Q: What does MACE-MPA-0 (machine-learned potential) give for RbYbS₂ in No. 194 (remark: doubtful: it relaxed to a cell whose proportions differ from the given one's by over 8%)?
A: The heat of formation is -1.30 eV per atom.

Task: estimate the r²SCAN result for Ag₂CuAl₄ in No. 166.
Answer: atomic volume 16.2 Å3/atom

Q: What does MACE-MPA-0 (machine-learned potential) give for NbRu₂Zn in No. 225?
A: The atomic volume is 15.1 Å3/atom.

Task: estimate the rVV10 result for Ge₂H₆O₂S in No. 63.
Answer: CBM effective mass 0.78 m_0

Q: What does PBEsol give for GaSbO4 in Pnc2?
A: The lowest zone-centre optic mode frequency (negative when imaginary) is 154.9 cm⁻¹.

Task: estimate the r2SCAN-L result for ZrPdAuIn in No. 216 ((111) plane strained biaxially by -1%).
Answer: atomic volume 18.7 Å3/atom

Q: What does r2SCAN-L give for Fe₂Pd₆Au in No. 69 (ferromagnetic (010) planes stacked antiferromagnetically)?
A: The net magnetic moment μ is 0.00 μB per atom.

Task: estimate the PET-OMat-S (machine-learned potential) result for Co₂AgCu₂In in No. 156.
Answer: atomic volume 13.9 Å3/atom

Q: What does PET-MAD-S 1.6 (machine-learned potential) give for ZnSnP₁₄ in No. 62 (uniaxial strain ε = +3% along [010])?
A: The atomic volume is 21.6 Å3/atom.

Q: What does MACE-MPA-0 (machine-learned potential) give for Ba2GeO4 in I4/mmm?
A: The heat of formation is -2.44 eV per atom.

Task: estimate the GW (G0W0 from PBE) result for CSe2 in Pa-3 (at 0.5 GPa).
Answer: calculated E_g 4.58 eV

Task: estimate the WC result for CsRbSn2O3 in R-3m (+3.6% shear strain between [1-100] and [0001]).
Answer: calculated E_g 1.08 eV

Task: estimate the r²SCAN result for VTl2F4 in I4/mmm (-3% biaxial strain in the (110) plane, other dimensions held).
Answer: mean density of states in a window of roughly ±0.2 eV centred on E_F 0.137 states/eV per atom, spin polarisation of the electronic states near the Fermi level 76.18 %, maximum atom-resolved spin moment 2.635 μB, energy relative to the unstrained structure 14.25 meV per atom and mean in-plane stress σ_∥ (positive = tensile) -4.321 GPa

Q: What does PBEsol give for fluorite americium(IV) oxide ((001) plane strained biaxially by +2.25%)?
A: The maximum atom-resolved spin moment is 4.792 μB, the energy relative to the unstrained structure is 15.28 meV per atom and the mean in-plane stress σ_∥ (positive = tensile) is 8.327 GPa.

Q: What does PET-MAD-S 1.6 (machine-learned potential) give for Sc₂CuAgTe₄ in No. 46 (remark: without LO-TO splitting)?
A: The maximum zone-center phonon frequency (no LO-TO splitting) is 225 cm⁻¹.

Q: What does PBEsol give for Cs₃TaSeTe₃ in No. 160?
A: The CBM effective mass is 0.95 m_0.

Task: estimate the HSE06 result for Cu₄MnTe₃Se in No. 8.
Answer: net magnetic moment μ 0.39 μB per atom

Q: What does HSE06 give for BaOsN₃ in No. 26?
A: The calculated E_g is 0.00 eV.

Q: What does PBEsol give for Hf₄ZnIn₃ in No. 139?
A: The mean density of states in a window of roughly ±0.2 eV centred on E_F is 0.685 states/eV per atom.

Task: estimate the PBEsol result for VPO5 in P42/mbc (+1% uniaxial strain along [001]).
Answer: atomic volume 13.1 Å3/atom
Measurements on unstrained VPO5 (Pnma) find a volume of 11.87 Å³/atom (diffraction).

Q: What does HSEsol give for Ta₂TiSi₃C₆ in No. 156 ((112̄0) plane strained biaxially by +2%)?
A: The energy relative to the unstrained structure is 12.62 meV per atom and the mean in-plane stress σ_∥ (positive = tensile) is 8.626 GPa.

Q: What does HSE06 give for WCo₄Al in No. 216 (remark: doubtful)?
A: The heat of formation is 0.07 eV per atom.

Task: estimate the MACE-MPA-0+D3(BJ) (machine-learned potential) result for Ba₆HfTi₃O₁₄ in No. 38.
Answer: lowest zone-centre optic mode frequency (negative when imaginary) -188.5 cm⁻¹

Task: estimate the vdW-DF-C09 result for Ir₄AgCu in No. 38.
Answer: mean density of states in a window of roughly ±0.2 eV centred on E_F 1.232 states/eV per atom